Compound & Symmetry & System & Method & Remark & Result & expt. \\
\hline
Al7PAs6 & Imm2, no. 44 & - & DFT (PBE) & - & largest As–ligand distance in the first coordination shell 2.487 Å & - \\
ZrTiGe2Si2 & F222, no. 22 & (001) biaxial strain, ε = -0.75% & DFT (PBEsol) & - & density of states within about 0.2 eV of the Fermi energy 0.362 states/eV per atom; E_strained − E_unstrained 1.721 meV atom⁻¹; half-trace of the in-plane stress tensor (compression negative) -2.303 GPa & - \\
MgCdZn2O4 & P-42m, no. 111 & - & SevenNet-0 (machine-learned potential) & - & ΔHf -1.63 eV/atom & - \\
LaRu2Cd2B & P4/mmm & - & PET-MAD-S 1.6 (machine-learned potential) & - & volume 18.2 Å^3/atom & - \\
Nb2O5 & Pmmn, no. 59 & uniaxial strain ∥ [001]: +2% & r2SCAN+rVV10 & without LO-TO splitting & highest optical phonon frequency at Γ 982 1/cm & unstrained Nb2O5 (H, P2/m): highest zone-centre phonon 995 cm⁻¹ (298 K) \\
ZnSnSb2 & I-42d, no. 122 & at 2 gigapascals & DFT (PBEsol) & - & lowest zone-center optical phonon frequency (negative if imaginary) 36.05 1/cm & - \\
Rb2AgSb & Cmcm & - & DFT (PBEsol) & - & lattice parameter a 10.91 Å; b-axis length 8.328 Å; lattice constant c 6.444 Å; D_calc 4.544 g cm⁻³; avg. NN distance rNN 3.189 Å; minimum first-shell coordination distance d_min of Ag 2.674 Å & - \\
face-centered cubic Ni & - & - & r2SCAN meta-GGA & - & volume 10.5 Å^3/atom & volume 10.94 Å³/atom (diffraction) \\